{"compound": "intermetallic TaRuCoPt", "space_group": "#99", "method": "GGA-PBE", "calculated band gap [eV]": 0.0}
{"compound": "Al2AsSb", "space_group": "Pmm2", "method": "GGA-PBEsol", "volume [Å³/atom]": 26}
{"compound": "magnesium manganese bromide (MgMnBr4)", "system": "sheet", "method": "r²SCAN", "ionization potential [eV]": 6.6}
{"compound": "SnSiO4", "space_group": "#5", "method": "PBE0", "calculated smallest direct gap [eV]": 5.090}
{"compound": "AsI3", "space_group": "#148", "system": "at a pressure of 1 GPa", "method": "r2SCAN+D3(BJ)", "lattice constant a [Å]": 7.033, "lattice constant c [Å]": 19.78, "density [g/cm³]": 5.358, "mean distance to the nearest neighbour [Å]": 2.759, "shortest distance from As to its first shell of neighbours [Å]": 2.759, "expt.": "AsI3 (D0_5, trigonal, R-3) at ambient pressure: a = 7.209, c = 21.449 Å; AsI3 (rhombohedral, R-3) at ambient pressure: density 4.63 g/cm³"}
{"compound": "tantalum vanadium nitride (TaVN2)", "space_group": "#25", "method": "MACE-MPA-0 (machine-learned potential)", "bulk modulus [GPa]": 314}
{"compound": "rock-salt GeSe", "method": "DFT-LDA", "calculated band gap [eV]": 0.0, "expt.": "GeSe (orthorhombic distorted rocksalt, Pnma): band gap 1.1 eV"}
{"compound": "zinc tin nitride (ZnSnN2)", "space_group": "#187", "method": "optB86b-vdW", "density of states at the Fermi level [states/eV per atom]": 0.288}
{"compound": "lead tin oxide (PbSn3O8)", "space_group": "#65", "method": "GGA-PBEsol", "volume [Å³/atom]": 13}
{"compound": "molybdenum selenide (MoSe2)", "system": "sheet, ε_yy = +2.4%, other strain components zero, y in-plane and ⊥ shortest lattice vector", "method": "GGA-PBEsol", "mean distance to the nearest neighbour [Å]": 2.518, "height between the outermost atoms [Å]": 3.300, "shortest distance from Mo to its first shell of neighbours [Å]": 2.518, "longest distance from Mo to its first shell of neighbours [Å]": 2.534}
{"compound": "NiAs-type CrSb", "space_group": "P63/mmc", "method": "GGA-PBEsol", "density of states within about 0.2 eV of the Fermi level [states/eV per atom]": 0.583, "mean Fermi velocity [10⁵ m/s]": 4.493, "spin polarisation near the Fermi level [%]": 22.54, "largest spin moment on one atom [μB]": 2.635, "expt.": "ordered moment 3.2 μB (for Cr, give or take 0.4, at 25 K, by polarised neutron diffraction, on a single crystal)"}
{"compound": "MoNbN2", "space_group": "P-6m2", "system": "+0.8% uniaxial strain along [0001]", "method": "GGA-PBE", "density of states within about 0.2 eV of the Fermi level [states/eV per atom]": 0.486, "mean Fermi velocity [10⁵ m/s]": 3.722, "energy relative to the unstrained cell [meV/atom]": 1.062, "uniaxial stress, positive in tension [GPa]": 4.101}